DFT results

| formula | symmetry | case | theory | calculated electronic band gap [eV] | experiment |
|---|---|---|---|---|---|
| Lu2Si2O7 | C2/m | -1.5% biaxial strain in the (100) plane | r2SCAN | 5.28 | unstrained Lu2Si2O7 (C2/m): optical gap = 7.15 eV (10 K, exciton peak in synchrotron VUV luminescence excitation) |